Crystal	Space group	System	experimental value	Method	Remark	Atomic volume [Å^3/atom]
rock-salt SnS	No. 225	at 4.5 gigapascals	SnS (Fm-3m) at ambient pressure: volume 24.39 Å³/atom (diffraction)	vdW-DF2	-	25.5
V2TaHfC4	No. 12	uniaxial [100] strain of +4.5%	-	r²SCAN	-	10.6
Sc4GaC2Pb	P-6m2	-	-	GGA-PBEsol	-	17.5
Pb4CoRu3La2	No. 115	-	-	HSE12s	-	23.1
La4GeAsTe2	P2/m	-	-	HSE	-	32.0
ScCu2Zn	P4/mmm	-	-	r²SCAN	-	14.7
Al4As3Sb	No. 160	uniaxial [0001] strain of +2%	-	GGA-PBEsol	-	24.7
HfCuN2	No. 141	-	-	r²SCAN	-	11.3
CaSb	P63/mmc	+4.5% biaxial strain in the (0001) plane	-	HSE	-	35.0
MoNbSe4	No. 35	-	-	GFN1-xTB (tight binding)	doubtful: it relaxed to a cell whose proportions differ from the given one's by over 8%	18.7
GaRhZr	No. 187	-	-	r2SCAN+SOC	-	16.8
AuScHg	No. 63	-	-	SG4	-	19.3
In3Ga4P6As	Cm	-	-	r²SCAN	-	22.8
PdNi5	No. 123	FM state	-	r2SCAN+rVV10	-	11.2
GaAu2CoSc4	No. 166	-	-	HSE	-	18.3
PtW3	No. 223	-	-	HSE	-	15.6
Pb4SnSe2Te3	R-3m	+1.5% biaxial strain in the (0001) plane	-	HSE	-	32.4
Nb5Zr2	No. 139	-	-	GGA-PBEsol	-	18.8
NiBa2Ge2O7	No. 113	-	-	GGA-PBEsol	-	16.0
Al2NP	No. 160	+1.6% biaxial strain parallel to (10-10)	-	PET-MAD-S 1.6+D3(BJ) (machine-learned potential)	-	15.0
PdSn3	Pmmn	+0.5% biaxial strain in the (001) plane	unstrained PdSn3 (Cmce): volume 22.45 Å³/atom (diffraction)	r²SCAN	-	23.5
AlLu3Te6	No. 148	-	-	MACE-MPA-0 (machine-learned potential)	-	31.9
SrMnIn3	Pm-3m	-	-	SevenNet-l3i5 (machine-learned potential)	-	27.5
Ca2HfTiO6	I4/m	+0.8% uniaxial strain along [100]	-	PBEsol+U	-	12.1
Sn3Ni3Cu4Ag2	No. 156	-	-	PET-OMat-S (machine-learned potential)	-	14.9
RhIrBaO6	No. 163	-	-	GGA-PBEsol	-	14.7
Ta3Ti	No. 225	-	-	r²SCAN	-	17.8
Cd6BeSe5Te2	No. 160	-	-	r²SCAN	-	28.9
InCrO4	No. 164	-	-	HSE	-	17.0
PdCsC2N2Br	No. 139	at 8 gigapascals	-	r²SCAN	-	20.4
GaCuMg2Se4	No. 82	-	-	r²SCAN	-	24.0
B2 RuTa	No. 221	at 4.5 gigapascals	RuTa (Pm-3m) at ambient pressure: volume 16.19 Å³/atom (diffraction)	LAK	-	16.1